| Crystal | Space group | Case | Functional | Remark | Result | experiment |
|---|---|---|---|---|---|---|
| ScAlN2 (scandium aluminum nitride) | P4/mmm | - | r²SCAN | - | atomic volume 10.0 Å^3/atom | - |
| CoZnO3 | R-3 | +1% uniaxial strain along [0001], other dimensions held | MACE-MPA-0 (machine-learned potential) | - | strain energy per atom 0.654 meV per atom; uniaxial stress σ (positive in tension) 2.132 GPa | - |
| GeSi3O8 | Immm | under uniaxial strain of -4.5% in the [010] direction, other dimensions fixed | HSE06 | - | theoretical bandgap 6.32 eV | - |
| CaV2O6 | Fm-3m | on the lattice of CaTa2O6 | PBE | - | average distance from each atom to its closest neighbor 2.075 angstrom; ⟨d⟩ from the V site to its 6 NNs 1.984 angstrom | - |
| GeS | - | sheet, -2% biaxial strain in its plane | HSE06@PBE | - | theoretical direct gap Eg,dir 2.437 eV | - |
| Fe2Co4PbSi (iron cobalt lead silicide) | R-3m | under biaxial strain of +0.5% in the (0001) plane | PET-OMat-S (machine-learned potential) | - | strain energy per atom 0.506 meV per atom; ⟨σ∥⟩ (tension positive) 1.280 GPa | - |
| intermetallic TiTaNb2Rh4 | Amm2 | - | PET-OMat-S (machine-learned potential) | - | atomic volume 15.8 Å^3/atom | - |
| PbTiN2 (lead titanium nitride) | R-3m | - | MACE-MPA-0 (machine-learned potential) | - | formation energy per atom -0.41 eV atom⁻¹ | - |
| HgCuAs (mercury copper arsenide) | P4/nmm | external pressure of 3 GPa | PBE | - | theoretical bandgap 0.00 eV | - |
| Ga3AlN4 (gallium aluminum nitride) | Cm | under biaxial strain of +2% in the (100) plane | PBE | - | reciprocal of the direction-averaged inverse hole effective mass 0.446 m0; strain energy per atom 11.10 meV per atom; ⟨σ∥⟩ (tension positive) 7.601 GPa | - |
| intermetallic ScAg4 | I4/m | external pressure of 2 GPa | PBEsol | - | total DOS at the Fermi energy 0.349 states/eV per atom | - |
| 2H-barium cobaltate | - | - | r²SCAN | - | total magnetic moment per atom 0.20 μB/atom | - |
| NiCoAl2 | P4/mmm | - | PBE | - | atomic volume 11.9 Å^3/atom | - |
| Ga2SeS | P-6m2 | - | PBE+D3(BJ) | doubtful | mean high-frequency relative permittivity 7.174; directionally averaged long-wavelength refractive index 2.678 | Ga2SeS (alloy, P63/mmc): electronic permittivity 6.21 (single-oscillator fit of optical refractive index) |
| WMoS3Se | Cm | +1.5% biaxial strain in the (100) plane | PBE | - | reciprocal of the direction-averaged inverse hole effective mass 0.717 m0 | - |
| Co4GeSi3 | R3 | +1.5% strain applied along the [0001] axis | PBEsol | - | lowest zone-center optical phonon frequency (negative if imaginary) 180.8 1/cm | - |